VHgO$_{3}$ (P$\bar{1}$, no. 2) by HSEsol => volume per atom 14 Å³/atom
BeZr$_{6}$B$_{11}$ (P$\bar{6}$2m, no. 189) by r²SCAN => volume per atom 10 Å³/atom
Al$_{2}$HfGe (I4/mmm, no. 139) by r²SCAN => volume per atom 17 Å³/atom
MgTa7O12 (R3) by GGA-PBEsol => volume per atom 13 Å³/atom
NbSbO$_{5}$ (C2, no. 5) by HSE => volume per atom 12 Å³/atom
BeCu$_{2}$O$_{3}$ (Pmmn, no. 59) by r2SCAN+U+rVV10 => volume per atom 10 Å³/atom
Al7Sb9 (F-43m) by r2SCAN+rVV10 => volume per atom 30 Å³/atom
SnSr$_{4}$Te$_{5}$ (C2/m, no. 12) by r2SCAN+rVV10 => volume per atom 36 Å³/atom
NdPrTe$_{2}$ (P6$_{3}$mc, no. 186) by r2SCAN+rVV10 => volume per atom 32 Å³/atom
CuCaO$_{2}$ (Cmcm, no. 63) by r2SCAN+U => volume per atom 12 Å³/atom
Mo2Al2GeSi (P4mm) by r²SCAN => volume per atom 15 Å³/atom
wurtzite ZnS (P6$_{3}$mc, no. 186) by HSE => volume per atom 20 Å³/atom; vs expt.: volume 19.81 Å³/atom (diffraction)
ZnIn2GeP4 (I-42m) by r²SCAN => volume per atom 23 Å³/atom
Ta$_{4}$PdCs$_{6}$F$_{28}$ (P$\bar{1}$, no. 2) by r2SCAN+rVV10 => volume per atom 19 Å³/atom
Cd$_{8}$SbAsP$_{2}$I$_{4}$ (P1, no. 1) by r2SCAN+rVV10 => volume per atom 33 Å³/atom
FeB-type MnB (Pnma, no. 62) by r²SCAN => volume per atom 8 Å³/atom; vs expt.: volume 8.58 Å³/atom (diffraction)
PdPo$_{7}$O$_{16}$ (P$\bar{1}$, no. 2) by r²SCAN => volume per atom 15 Å³/atom
Mn$_{2}$BaGe$_{2}$ (I4/mmm, no. 139) by r²SCAN => volume per atom 22 Å³/atom
Zr$_{3}$C$_{2}$Te (P6$_{3}$/mmc, no. 194) by r2SCAN+rVV10 => volume per atom 16 Å³/atom
BiCs$_{4}$Sb$_{3}$ (P$\bar{1}$, no. 2) by r²SCAN => volume per atom 49 Å³/atom
zinc blende MgSe (F$\bar{4}$3m, no. 216) by GGA-PBEsol => volume per atom 26 Å³/atom
OsIr$_{2}$Te$_{6}$ (Pnma, no. 62) by r²SCAN => volume per atom 24 Å³/atom
Nb$_{2}$TaNa$_{3}$O$_{6}$ (P6$_{3}$/mmc, no. 194) by r²SCAN => volume per atom 11 Å³/atom
Cs$_{2}$Zn$_{2}$S$_{3}$O$_{12}$ (P2$_{1}$3, no. 198) by HSE => volume per atom 14 Å³/atom
Al$_{4}$AgK$_{3}$O$_{8}$ (P2$_{1}$/c, no. 14) by r2SCAN+rVV10 => volume per atom 14 Å³/atom
Zn$_{3}$Mg$_{2}$O$_{8}$H$_{8}$Br$_{6}$ (P$\bar{1}$, no. 2) by r2SCAN+rVV10 => volume per atom 14 Å³/atom
Ti$_{6}$Ga$_{2}$O$_{13}$ (C2/m, no. 12) by r²SCAN => volume per atom 13 Å³/atom
In2Se3 (Cmc21) by r2SCAN+rVV10 => volume per atom 26 Å³/atom; vs expt.: In2Se3 (R-3m): volume 27.85 Å³/atom (diffraction)
BaAg2GeS4 (I-42m) by r²SCAN => volume per atom 24 Å³/atom; vs expt.: volume 23.36 Å³/atom (diffraction)
CdIn2GeN4 (I-42m) by r²SCAN => volume per atom 14 Å³/atom
Sc$_{2}$Ca$_{3}$Si$_{3}$O$_{12}$ garnet by r²SCAN => volume per atom 11 Å³/atom; vs expt.: volume 11.49 Å³/atom (diffraction)
W$_{24}$HfO$_{50}$ (P3, no. 143) by r2SCAN+U => volume per atom 11 Å³/atom